compound  space group  case  method  remark  result  expt.
CuHg2GaTeS3  Cm  -  DFT-HSE06  -  atomic volume 24.4 A^3/atom  -
Rb2HOCl  P21/m  -  DFT-HSE06  -  calculated band gap Eg 5.12 eV  -
ScPt2Pb  Fm-3m  on the lattice of ScCo2Pb  SevenNet-l3i5 (machine-learned potential)  without LO-TO splitting  ω_max(Γ) 202 1/cm  -
ScTiV2P2  I4mm  -  PET-OMAD-S (machine-learned potential)  -  elastic modulus C44 95.14 GPa; Voigt-Reuss-Hill Poisson ratio ν_VRH 0.297; longitudinal wave speed cL in a polycrystal 7.042 km/s; shear sound speed (polycrystalline) 3.783 km/s; elastic-constant Debye temperature TD 521.0 K  -
Mo2NiRh  Pmm2  -  DFT-PBEsol  -  formation enthalpy -0.12 eV atom⁻¹  -
InAl2NP2  Imm2  -  PBEsol on HSE06 bands + SOC  -  electron mobility (directional average, 300 K) 964.8 cm²/Vs; average electron mobility in the strained plane at 300 K 855.0 cm²/Vs; electron mobility μe normal to the strain plane at 300 K 1185 cm²/Vs; Tr(μh)/3 at T = 300 K 82.81 cm²/Vs; average hole mobility in the strained plane at 300 K 97.73 cm²/Vs; hole mobility perpendicular to the strained plane at 300 K 52.96 cm²/Vs  -
Zn3Ag  P-6m2  -  DFT-PBEsol  -  direction-averaged ωp 8.250 eV; basal-plane Drude plasma energy ħω_p 8.180 eV; ωp ∥ c 8.387 eV; orientationally averaged ρλ figure of merit 9.693 10⁻¹⁶ Ω m²; product of resistivity and electron mean free path in the ab plane 9.384 10⁻¹⁶ Ω m²; ρ × λ parallel to the c axis 10.38 10⁻¹⁶ Ω m²  -
TiSe3  P21/m  -  DFT (LDA)  -  atomic volume 20.1 A^3/atom  -
InGa2BAs4  Pm  -  MACE-MPA-0 (machine-learned potential)  -  formation enthalpy -0.06 eV atom⁻¹  -
Sr2LaNbO6  I4/m  -  AM05  doubtful  hole effective mass (harmonic mean over directions) 2.284 m_0  -
Ga3In2P4Sb  Cm  -  optPBE-vdW  -  calculated band gap Eg 0.27 eV  -
FeB2  Pnma  at 5 GPa  mBJ  -  calculated band gap Eg 0.52 eV  -
SnTiSi2O7  C2  -  DFT-r2SCAN  -  hole effective mass (harmonic mean over directions) 2.031 m_0  -
ZrTi3S8  R-3m  -  r2SCAN+D3(BJ)  -  mass density 3.296 g/cc; mean NN distance 2.438 Å; lattice parameter along the a axis 6.957 Å; c-axis lattice parameter 17.72 Å; mean distance between the sulfur site and the 3 closest atoms 2.455 Å  -
Ta2GeSi3  C2  -  DFT-PBEsol  -  mean density of states in a window of roughly ±0.2 eV centred on EF 0.333 states/eV per atom; GH 111.2 GPa; Young's modulus (Voigt–Reuss–Hill average) 275.9 GPa; direction-averaged ωp 4.189 eV; orientationally averaged ρλ figure of merit 16.84 10⁻¹⁶ Ω m²; Voigt-Reuss-Hill Poisson ratio ν_VRH 0.241  -
MgZnSn2P3Sb  P1  -  DFT-PBEsol  -  formation enthalpy -0.17 eV atom⁻¹  -
Nb4W5  P-3m1  -  PET-OMat-S (machine-learned potential)  without LO-TO splitting  ω_max(Γ) 235 1/cm  -
Fr2MoOI5  I4mm  -  PBEsol+U+SOC  not the ground state  net magnetization 0.11 Bohr magnetons per atom  -
CrMn2Ni  Fm-3m  +3.6% biaxial strain in the (001) plane, other dimensions held  MEAM (force field)  -  E_strain 28.01 meV per atom; average in-plane stress (tensile positive) 9.631 GPa  -
Ti5Cr  P-1  -  DFT-HSE06  without LO-TO splitting  ω_max(Γ) 290 1/cm  -
HfGe  Pnma  -  DFT-HSE06  -  atomic volume 18.2 A^3/atom  -
TeO2  Fdd2  at 15 GPa  DFT-HSE06  -  atomic volume 12.7 A^3/atom  TeO2 (P41212) at ambient pressure: volume 14.70 Å³/atom (diffraction)
In2Al3N4As  R3m  -  DFT-r2SCAN  -  atomic volume 14.4 A^3/atom  -
HgSc2Se4  P-42m  -  revTPSS  -  me* 0.20 m_0  -
GaAl2PSb2  Imm2  -  DFT (LDA)  -  atomic volume 25.2 A^3/atom  -
SO2  Aea2  -  HSE06+D3  doubtful: two programs disagree under rVV10  atomic volume 19.0 A^3/atom  volume 18.45 Å³/atom (143 K, diffraction)
Ga2AlB2P5  Cm  -  DFT-HSE06  -  calculated direct band gap 1.149 eV  -
AgSe2O5  C2/c  -  r2SCAN+D3(BJ)  -  mean Ag–neighbor distance (4 nearest neighbors) 2.135 Å  -
Cu2O  Pn-3m  +2% biaxial strain in the (110) plane  DFT-r2SCAN  -  E_strain 1.358 meV per atom; average in-plane stress (tensile positive) 0.910 GPa  -
RbZnInBr6  P312  -  DFT-HSE06  -  calculated band gap Eg 3.91 eV  -
KBe2BO3F2  R32  -  mBEEF  -  calculated direct band gap 6.983 eV  optical gap 8.45 eV (UV absorption edge)
Y2H2TeSe3  Pm  -  r2SCAN+D3(BJ)  doubtful  hole effective mass (harmonic mean over directions) 0.454 m_0  -